DFT results

Crystal, Symmetry, Case, Theory, Result, measured
ordered Mg0.5Cd0.5O, Pmmn, -, DFT (PBEsol), total (electronic + ionic) dielectric constant 20.4, -
Ga2GeS, I-42d, P = 4 GPa, hybrid DFT (HSE06), theoretical band gap 1.86 eV, -
GeGa2O4, Ama2, -2% biaxial strain in the (010) plane, MACE-MPA-0 (machine-learned potential), cell volume per atom 15.1 Å3/atom, -
ferroselite (iron diselenide), -, (010) in-plane biaxial strain of +2%, PET-OMAD-S (machine-learned potential), cell volume per atom 16.4 Å3/atom, "unstrained FeSe2 (Pnnm): volume = 16.52 Å³/atom (198 K, diffraction)"